Simulation summary

At the GGA-PBE level, lonsdaleite Si (-0.5% biaxial strain in the (10-10) plane) (remark: without LO-TO splitting) shows a highest zone-center phonon of 503 cm-1. Measurements on unstrained Si (4-layer polytype, P63/mmc) find a highest zone-centre phonon of 516 cm⁻¹ (powder, Raman at room temperature).

At the TPSS level, Sr2HfZrO6 (P4/m) shows a calculated band gap of 3.54 eV.